Simulation summary

At the PET-OMat-S+D3(BJ) (machine-learned potential) level, C$_2$HgN$_2$ [I-42d] (at 4 GPa) shows an atomic volume of 16.8 A^3/atom. In the lab, C2HgN2 (I-42d) at ambient pressure shows a volume of 20.64 Å³/atom (diffraction).

At the HSE06 level, HfSiO4 [I41/amd] (+0.5% uniaxial strain along [001]) shows an atomic volume of 10.7 A^3/atom. When unstrained HfSiO4 (I41/amd) is measured, the volume is 10.73 Å³/atom (diffraction).

According to PET-OMat-S (machine-learned potential), HfNi$_2$Si$_2$ [I4/mmm] (+1.5% uniaxial strain along [100]) has an atomic volume of 13.6 A^3/atom.

According to CHGNet 0.3.0 (machine-learned potential), RuCo$_2$NiAl$_2$ [P3m1] has an atomic volume of 12.1 A^3/atom.

At the PET-OMAD-S (machine-learned potential) level, NbPdSi [Pnma] (+2.4% biaxial strain in the (010) plane) shows an atomic volume of 15.1 A^3/atom.

At the r2SCAN level, Ti$_3$Mo [I4/mmm] shows an atomic volume of 16.4 A^3/atom.

At the r²SCAN+rVV10 level, Sc2TaCo [Imm2] (+2% biaxial strain in the (010) plane) shows an atomic volume of 18.5 A^3/atom.

At the r2SCAN level, Sc$_3$Hf$_2$N$_4$ [R-3m] shows an atomic volume of 12.9 A^3/atom.

At the PET-OMat-S (machine-learned potential) level, HfTiMo$_2$Si$_4$ [Pmm2] shows an atomic volume of 15.6 A^3/atom.

According to PET-OMAD-S (machine-learned potential), Zr$_3$InN$_2$ [P6$_3$/mmc] (at 8 GPa) has an atomic volume of 14.5 A^3/atom.

According to PBEsol, FrAgCu$_2$S$_2$ [C2/m] (C2/m order with 67% unlike pairs) has an atomic volume of 28.4 A^3/atom.

At the rVV10 level, C10H8As3O6Nb [C2] shows an atomic volume of 13.6 A^3/atom.

According to r²SCAN+D3(BJ), TiSOCl$_6$ [P-1] has an atomic volume of 24.3 A^3/atom.

According to SevenNet-l3i5 (machine-learned potential), MoRu$_6$ [C2/m] (-2.4% biaxial strain in the (001) plane) has an atomic volume of 14.0 A^3/atom.

At the PBEsol level, Fe$_5$BGe$_2$ [I4/mcm] shows an atomic volume of 10.9 A^3/atom.

At the PET-OMat-S (machine-learned potential) level, In$_2$Ga$_2$B$_4$AsP$_7$ [P1] (P1 order with 25% unlike pairs) shows an atomic volume of 17.1 A^3/atom.

At the HSE06 level, BiScCl$_6$ [R-3] shows an atomic volume of 27.4 A^3/atom.

At the rev-vdW-DF2 level, HfPt$_2$S$_2$Se$_4$ [P3m1] shows an atomic volume of 21.6 A^3/atom.

At the r2SCAN level, TiCoRhSi [Cmmm] (+2% biaxial strain in the (001) plane) shows an atomic volume of 13.0 A^3/atom.

According to rev-vdW-DF2, SeTe [C2/m] (+1% biaxial strain in the (001) plane) has an atomic volume of 30.4 A^3/atom.

According to SCAN, cubic dimagnesium germanide (-1% biaxial strain in the (111) plane) has an atomic volume of 21.1 A^3/atom.

At the vdW-DF-cx level, C2H6Br5SeTa [Cmc21] (at 1 GPa) shows an atomic volume of 17.8 A^3/atom.

According to HSE06+D3, C$_6$H$_6$IP [P2$_1$/m] (at 2 GPa) has an atomic volume of 11.6 A^3/atom.

According to PBEsol, Sc$_4$SbS$_2$ [Cmcm] (-4.5% biaxial strain in the (001) plane) has an atomic volume of 18.9 A^3/atom.